Simulation summary

AsBa<sub>2</sub>BiLi<sub>2</sub> (P-6m2, No. 187) by PBEsol => volume 29 Å³/atom
BCaNPd (P4/nmm, No. 129), +3% biaxial strain in the (110) plane by HSE06 => volume 14 Å³/atom
Ca2Sr2SiGe (P-4m2), at 4.5 GPa by PBEsol+D3 => volume 29 Å³/atom
CaNi<sub>2</sub>Sb<sub>2</sub> (P4/nmm, No. 129) by PBEsol => volume 19 Å³/atom
Al<sub>2</sub>Cd<sub>4</sub>Sr<sub>3</sub> (C2/m, No. 12) by LDA => volume 26 Å³/atom
Br<sub>2</sub>C<sub>6</sub>F<sub>4</sub> (P2<sub>1</sub>/c, No. 14) by rVV10 => volume 16 Å³/atom
GaMgRu (Amm2, No. 38) by PET-MAD-S 1.6 (machine-learned potential) => volume 15 Å³/atom
GaN<sub>4</sub>Sc<sub>2</sub>Y (P1, No. 1), P1 order with 54% unlike pairs by MACE-MPA-0 (machine-learned potential) => volume 12 Å³/atom
trizinc diantimonide (R-3c, No. 167) by r2SCAN => volume 22 Å³/atom
WMo3VC5 (Amm2), -2% uniaxial strain along [001] by PBEsol => volume 10 Å³/atom
NiAs-type aluminum arsenide (P6<sub>3</sub>/mmc, No. 194), +2% biaxial strain in the (0001) plane by LDA => volume 18 Å³/atom; vs measured: unstrained AlAs (F-43m): volume 22.67 Å³/atom (diffraction)
Fe<sub>4</sub>GaHf<sub>3</sub> (R-3m, No. 166) by r2SCAN => volume 14 Å³/atom
Sr6TaO8 (Fm-3m), -3% biaxial strain in the (001) plane by PBEsol => volume 16 Å³/atom
Au<sub>2</sub>BaSi (P6<sub>3</sub>/mmc, No. 194) by PBEsol => volume 24 Å³/atom
Cd<sub>6</sub>FNSiSn (F-43m, No. 216) by LDA => volume 19 Å³/atom
FeNiPt<sub>2</sub> (P2/m, No. 10) by SCAN+rVV10 => volume 13 Å³/atom
Pb<sub>2</sub>STe<sub>2</sub>Zn (I4/mmm, No. 139) by PBEsol => volume 29 Å³/atom
SSeZn<sub>2</sub> (Cm, No. 8), -1% uniaxial strain along [100] by MACE-MPA-0 (machine-learned potential) => volume 22 Å³/atom
PbSeSnTe (Pmm2, No. 25), -1.5% uniaxial strain along [100] by PET-OMAD-S (machine-learned potential) => volume 30 Å³/atom
C<sub>2</sub>N<sub>2</sub>O (Cmce, No. 64) by r²SCAN+D3(BJ) (remark: doubtful: two programs disagree under rVV10) => volume 17 Å³/atom
Ca<sub>3</sub>MgO (Pm-3m, No. 221) by OFR2 => volume 24 Å³/atom
Bi<sub>2</sub>O<sub>9</sub>Si<sub>3</sub> (P6<sub>3</sub>/m, No. 176), at 8 GPa by PET-MAD-S 1.6+D3(BJ) (machine-learned potential) => volume 12 Å³/atom
GeMoSi<sub>2</sub>Ti<sub>4</sub> (Imm2, No. 44) by PBEsol => volume 15 Å³/atom
CdMg<sub>2</sub>O<sub>7</sub>Zn<sub>4</sub> (R3m, No. 160), -3% uniaxial strain along [0001] by r2SCAN => volume 12 Å³/atom
Ca2TeSO8 (P-4m2) by PBEsol => volume 29 Å³/atom
BaNa<sub>2</sub>S<sub>3</sub>SeSi (P1, No. 1) by MACE-MPA-0 (machine-learned potential) => volume 26 Å³/atom
CoNb (P2/m, No. 10) by PBEsol => volume 14 Å³/atom
NaLaZr2O6 (R3), -1.5% uniaxial strain along [1-100] by r2SCAN => volume 14 Å³/atom
Ba<sub>3</sub>Nb<sub>2</sub>O<sub>9</sub>Sr (P-3m1, No. 164) by r²SCAN+rVV10 => volume 16 Å³/atom; vs measured: Ba3Nb2O9Sr (P63/mmc): volume 16.33 Å³/atom (diffraction)
Sn3Ti3C4Ge2 (P3m1), at 1 GPa by PBEsol => volume 17 Å³/atom
CoSiTi (P-62m, No. 189) by PBEsol => volume 13 Å³/atom
C<sub>4</sub>Hf<sub>2</sub>SiZr (P3m1, No. 156), P3m1 order with 30% unlike pairs by SevenNet-0 (machine-learned potential) => volume 15 Å³/atom